DFT results

Calculations on orthorhombic GaNdO3 with r²SCAN+D3 yield a longitudinal wave velocity v_l of 6.43 km s⁻¹, a transverse sound velocity v_t of 3.48 km s⁻¹ and a Θ_D of 511 K. When GaNdO3 (Pnma) is measured, the Debye temperature is 514.2 K (77 K, from elastic constants, ultrasonic elastic constants).
Calculations on tetragonal BaTiO3 [P4mm] with rev-vdW-DF2 yield a formation enthalpy of -3.34 eV/atom. In experiments on it, the formation enthalpy is -1659.8 kJ/mol (298 K).
Calculations on zinc-blende GaN [F-43m] with PET-OMat, harmonic, on a structure that the potential relaxed and DFT didn't (remark: without LO-TO splitting) yield a highest phonon wavenumber at q = 0 (without LO–TO splitting) of 513 1/cm. As measured, it has a highest zone-centre phonon of 552 cm⁻¹.
With DFT-PBEsol, we obtain for Ga2Y [#191] a formation enthalpy of -0.72 eV/atom. In the lab, it shows a formation enthalpy of -204.3 kJ/mol (powder, high-temperature direct synthesis calorimetry).